Simulation summary

r2SCAN on HSE06 geometries run on Si, substitutional Ni dopant, charge +1, spin 1/2, about C3v symmetry, nucleus: Si with 1 Ni at 2.28 Å and 3 Si at 2.36 Å, 2.28 Å from the atom with the most spin (remark: sensitive to the k-mesh; the isotropic part lacks core polarization) finished: isotropic ²⁹Si hyperfine coupling a = -95.2 MHz, axial ²⁹Si hyperfine coupling b (A∥ = a + 2b) = -25.6 MHz
RPBE//rev-vdW-DF2 run on CH3CH(CH3)OH* on Ni(111) (remark: the same calculation in rev-vdW-DF2 missed its lab check) finished: adsorption energy (negative if bound) = 0.09 eV, formation energy (against CH4(g), H2O(g) and H2(g)) = 2.68 eV
r2SCAN run on Ru (P6_3/mmc, hexagonal), N interstitial at the (10-12) CTB finished: Bader charge of N (on the lowest site in the fault) = -1.04 e, distance from N to its nearest atom (on the lowest site in the fault) = 1.948 Å, Bader charge of N (far from the fault) = -1.13 e, distance from N to its nearest atom (far from the fault) = 2.005 Å, relaxation volume (far from the fault) = 7.8 Å³
r2SCAN run on amorphous InGaZnO4 (a-InGaZnO4), O atom (bonded to 1 In, 1 Ga and 2 Zn; 3.56 Å from the defect) at an O vacancy (charge 0; the missing O was bonded to 1 In, 1 Ga and 2 Zn; nearest metals Ga at 1.8 Å, In at 2.3 Å, Zn at 2.5 Å, Zn at 2.5 Å and Zn at 3.2 Å) (remark: not checked against measurements; a learned potential made the glass; with the core hole its sign may differ) finished: initial-state O 1s binding-energy shift (relative to its element's mean in the defect-free film) = -0.04 eV, initial-state O 1s binding-energy shift (relative to the same atom without the defect) = -0.18 eV
r2SCAN+rVV10 run on Sb single atom on free-standing 1L 1T-PtSe2 with one V_Pt, TS for passing through the sheet (remark: the highest hop lies on one face, not in the crossing) finished: height above the sheet's mid-plane = 3.51 Å, Bader charge of Sb = 0.37 e, Hirshfeld moment of Sb = 0.81 μB, net spin moment = 1 μB, shortest Sb-Se distance = 2.47 Å, deformation energy of the sheet = 0.16 eV
HSE06 run on an interstitial O2 molecule in amorphous In-Ga-Zn oxide (In:Ga:Zn = 3:1:2), at a site beside a void where it rests at charge 0 as a triplet O2 molecule, with O bonded to no metal, and O bonded to no metal (remark: a learned potential made the glass; not checked against measurements, and a related check on crystals missed; one site in one model) finished: transition level below conduction band (0/-1) = -0.09 eV
r2SCAN on r2SCAN+rVV10 geometries run on Al vacancy complexed with substitutional O on the N site at the 180° (10-10) domain wall in wurtzite AlN, zigzag inversion domain boundary (IDB*), charge state q = -2, defect at fractional coordinates (0.333, 0.667, 0) and (-0.333, 0.333, 0) of the non-polar parent cell, one defect per 93 Å² of wall, planar wall motion (remark: not checked against measurements) finished: barrier for the same area of wall without the defect = 3.110 eV
harmonic transition-state theory on RPBE//rev-vdW-DF2 run on splitting of Rh(CO)2* into co-products Rh(CO)* and CO* on the (211) face of rhodium finished: log10 of the forward rate constant in s⁻¹ (200 °C) = 10.3, log10 of the forward rate constant in s⁻¹ (300 °C) = 10.7, log10 of the forward rate constant in s⁻¹ (400 °C) = 11.0, log10 of the backward rate constant in s⁻¹ (300 °C, per site at unit coverages) = 8.8
RPBE on rescaled PBEsol geometries run on NiAl (Pm-3m, cubic), (301) facet, unreconstructed stepped surface with Al-terminated (100) terraces, edge termination favoured by PBEsol at midpoint chemical potentials, minimum coordination number 8 (on Al), Al-deficient by 0.5 atoms per period vs. bulk and terraces (remark: not checked against measurements) finished: work function = 4.13 eV; vs experiment: NiAl (CsCl structure (B2), Pm-3m): work function 4.81 eV ((110) face, photoemission low-energy cutoff)
LAK ΔSCF on r2SCAN geometries run on amorphous In-Ga-Zn-O (In:Ga:Zn = 1:2:1), In atom (neighbours O at 2.11, 2.11, 2.13 and 2.17 Å; H at 1.88 Å; nearest metal Ga at 3.06 Å; 1.88 Å from the defect) at an O vacancy holding one H (charge +1; as H on metal; the missing O was bonded to 2 In and 1 Ga; nearest metals In at 2.0 Å, In at 2.1 Å, Ga at 3.0 Å, In at 3.3 Å and Zn at 3.3 Å) (remark: not checked against measurements; a learned potential made the glass; without the cell's charged background, about 0.2 eV higher per unit of positive charge) finished: core-level In 3d binding-energy shift (relative to its element's mean in the defect-free film) = 0.08 eV
PBEsol ΔSCF on r2SCAN+rVV10 geometries run on uncovered (111) face of iridium, F atom (bonded to S; F-S 1.57 Å; one of 2 alike) of intact adsorbed SF4, adsorbate coverage of 0.98 per nm² (remark: not checked against measurements; at best metastable, as a reacted form is lower) finished: core-level F 1s binding-energy shift (relative to F bonded to S in gaseous SF4, 1.56 Å from its heavy neighbour, after adding the adsorbate-free surface's work function) = -3.03 eV
RPBE run on tetragonal WSi2 (I4/mmm) (remark: not checked against measurements) finished: squared Drude plasma energy (along a) = 6.55 eV², squared Drude plasma energy (along c) = 8.49 eV²
r2SCAN run on O vacancy in monoclinic HfO2(010) stack with TiN(001) electrodes and 7.5 extra O per nm², 1.6 Å from the terminating plane of the electrode at interface 1, local bonding 1 Hf + 1 Ti, density per area 9.4×10¹³ cm⁻² (remark: one site in one model; only metastable here; not checked against measurements) finished: formation energy at the electrode's Fermi level (against O2 molecules) = 3.84 eV, scavenging energy to move this site's O into the electrode (negative if favourable) (on an inner site of the electrode's N, which is pushed towards the interface or into it) = 3.14 eV, scavenging energy to move this site's O into the electrode (negative if favourable) (in a vacancy of N that the electrode already has) = -1.34 eV, energy to move this site's O to the nearer interface (negative if favourable) = 1.53 eV
RPBE at r2SCAN's lattice run on zinc-blende GaAs (F-43m), N on As's site next to interstitial H, charge +1, C3v symmetry, local vibrational mode: the highest of 4, mainly a stretch of N-H finished: harmonic wavenumber (64-site cell, one k-point) = 3286 cm-1
PBEsol run on NiSi2, (553) facet, fluorite structure, unreconstructed, terrace ending in a whole Si-Ni-Si layer, vicinal to (111), third lowest-energy edge termination in PBEsol at midway chemical potentials, whose least coordinated atom is Si with 4 neighbours, with 1 more Si atom per period than the crystal and its terraces would have (remark: not checked against measurements) finished: work function = 4.81 eV
PBE0-D3(BJ)//ωB97X-D3(BJ) run on gaseous CH3CF2, name: 1,1-difluoroethyl radical (remark: this method's mean absolute error is over its lab check's limit) finished: adiabatic electron affinity = 0.47 eV
r2SCAN run on Cu2O (Pn-3m, cubic), Si substituting for Cu finished: Bader charge of the Si atom (defect charge +1) = 1.59 e
PBE0-D3(BJ)/SMD//B3LYP-D4 run on SiH3-SiH3 + HCl reaction in water (Si–Si cleavage, cluster model of Si), reactants plus 3 explicit H2O, preformed etchant complex conc. 1 M, direct non-adduct route (remark: this method missed its lab check; the change with temperature is unreliable) finished: log10 of the Eyring rate per bond in s⁻¹ (80 °C, 1 mol/L of preassociated etchant) = -7.6
r2SCAN run on amorphous In-Ga-Zn-O (In:Ga:Zn = 4:2:3), Zn atom (bonded to 4 O at 1.91 to 2.09 Å), defect-free quenched configuration #6 (remark: such values missed their lab check; a learned potential made the glass) finished: quadrupole coupling C_Q of ⁶⁷Zn = -22.7 MHz, field-gradient asymmetry η = 0.70
one-shot HSE06 on r2SCAN+rVV10 orbitals and geometries run on unsupported 6-cation-layer Hf0.5Zr0.5O2 (110) slab cleaved from the tetragonal P42/nmc phase, indices based on a 3.6 × 3.6 × 5.2 Å unit cell, alternating Hf/Zr layers, 1 extra O (peroxo) per 26 Å² on each side (remark: not checked against measurements; it may have no barrier to the lower form; only metastable; the k-mesh can miss a band edge) finished: ionisation energy (face with the higher vacuum level) = 8.20 eV, ionisation energy (face with the lower vacuum level) = 8.12 eV, electron affinity (face with the higher vacuum level) = 2.86 eV, electron affinity (face with the lower vacuum level) = 2.78 eV, calculated band gap (counting any surface states) = 5.35 eV
r2SCAN+rVV10 run on hydroxylated monoclinic HfO2(-111) with terminal and bridging OH densities of 2.3 and 2.3 nm⁻² respectively, band of the Mo-C stretch of C bonded to Mo and O (one mode per cell) at the reacting site after the step Mo(CO)6 → Mo(CO)5* + CO, in-plane cell area of 1.3 nm² (remark: the product may have lower forms) finished: mean length of the stretching bonds = 1.973 Å, Cartesian force constant between the bond's two atoms (along the bond) = 12.9 eV/Å², share of the named motion in the band = 50 %
rev-vdW-DF2 run on reaction Mo(s) + MoO2Cl2(g) → MoCl2(s) + MoO2(s) (remark: this method missed its lab check, putting depositions too far uphill) finished: electronic reaction energy = -2.43 eV, reaction free energy with each gas at 1 bar (200 °C) = -1.24 eV, reaction free energy with each gas at 1 bar (300 °C) = -1.00 eV, reaction free energy with each gas at 1 bar (400 °C) = -0.77 eV
LDA on r2SCAN+rVV10 geometries run on free-standing (100) slab of nonpolar orthorhombic (Pbcn) ZrO2 with 6 cation layers, Miller indices referred to a 5.0 × 5.6 × 5.2 Å cell, 1 H2O adsorbed per 29 Å² surface cell on each side (remark: not checked against measurements) finished: energy of the crystal that it was cut from relative to the bulk monoclinic (P21/c) phase = 198.1 meV per cation
RPBE run on Al diffusion along the coincidence interface of Cu(111) with Ta-terminated WC-type TaN(0001), domain-matched at 4:3 surface unit cells, 30° twist, TaN carrying strains of -0.6% and -0.6% (remark: the same calculation in r2SCAN missed its lab check; an idealized interface) finished: energy of the substitutional Al above the most stable state of Al there = 0.00 eV, energy of the pair of substitutional Al and a vacancy on Cu sites above the most stable state of Al there = 0.47 eV, energy of the Al interstitial or interstitialcy above the most stable state of Al there = 0.52 eV
RPBE//r2SCAN+rVV10 run on bulk ZrF4 (C2/c), etch reaction ZrF4(s) + 3 NH3(g) → ZrF(NH2)3(g) + 3 HF(g) (remark: only r2SCAN+rVV10 has a lab check's verdict) finished: overall reaction energy per atom removed = 4.24 eV
HISS + one-dimensional multiphonon theory with HSE06 coupling run on GaN, Ir interstitial, total spin moment of 1 μB in the +2 charge state and 0 μB in the +1 charge state (remark: one charge is never the lowest (negative U); other routes probably dominate; depends on where the coupling is taken; such values missed their lab check badly, and real capture can be far faster) finished: direct multiphonon capture cross-section at 300 K (hole capture at charge +1) = 6e-21 cm²
r2SCAN run on Cu (Fm-3m, cubic), (100) cleavage with Sn replacing Cu atoms at the fracture plane, 3.92 Sn atoms/nm² (1 per 4 primitive surface cells), charge-neutral supercell, cleaved between atomic layers 1.79 Å apart finished: traction (at a rigid opening of 0.25 Å) = 15.4 GPa, traction (at a rigid opening of 0.45 Å) = 18.9 GPa, traction (at a rigid opening of 0.52 Å) = 19.2 GPa, traction (at a rigid opening of 0.65 Å) = 18.7 GPa, traction (at a rigid opening of 0.9 Å) = 16.2 GPa, traction (at a rigid opening of 1.4 Å) = 9.67 GPa
PBEsol ΔSCF on HSE06 geometries run on amorphous HfO2 film on amorphous In3GaZn2O8, Hf atom (bonded to 5 O at 1.95 to 2.15 Å and 1 F at 2.17 Å; bonded to the added F; 1.5 Å into the amorphous HfO2 from the interface) at an O vacancy with added F (charge +1; 0.6 Å into the amorphous In3GaZn2O8 from the interface) in a stack (remark: atoms' shifts narrowly missed their lab check; one small model of the interface; includes a wider rearrangement of the stack; the frozen core made Hf's shifts 21% too large in test molecules) finished: core-level Hf 4f binding-energy shift (relative to the same atom without the defect) = 0.37 eV, initial-state part of the Hf 4f shift (relative to the same atom without the defect) = 0.33 eV, final-state (screening) part of the Hf 4f shift (relative to the same atom without the defect) = 0.04 eV
HISS run on self-trapped hole center in the peroxide configuration (q = +2) in amorphous In-Ga-Zn oxide (10:1:1 cation ratio), mean across valence-band-edge sites (remark: a learned potential made the glass; not checked against measurements, and a related check on crystals missed) finished: transition level below conduction band (+2/0) = 1.59 eV, transition level above valence band (+2/0) = 1.37 eV
PBE0-D3(BJ)//ωB97X-D3(BJ) run on gas-phase dissociative electron attachment e⁻ + iPrCpH → iPrCp⁻ + H, parent molecule: 1-isopropylcyclopentadiene (remark: not checked against measurements) finished: thermochemical threshold energy at 0 K = 1.62 eV
scalar-relativistic PBE0 run on free pair of neutral tantalum and tungsten atoms, zero of energy at infinitely separated atoms, lowest electronic state obtained (remark: not checked against measurements) finished: interaction energy (0.45 Å apart) = 7143.3 eV, interaction energy (0.5 Å apart) = 5018.6 eV, interaction energy (0.6 Å apart) = 2541.8 eV, interaction energy (0.7 Å apart) = 1361.2 eV, interaction energy (0.8 Å apart) = 764.4 eV, interaction energy (0.9 Å apart) = 440.2 eV
PBE0-D3(BJ) run on the gas-phase reaction ZnCl(NH2) → Zn(NH2) + Cl finished: Zn-Cl distance to the leaving ligand in the reactant = 2.074 Å, total Wiberg-Mayer bond order to the leaving ligand = 0.48, relaxed force constant of the bond that breaks = 261 N/m, Bader charge on the leaving ligand in the reactant = -0.59 e, electronic dissociation energy to unrelaxed fragments = 452 kJ/mol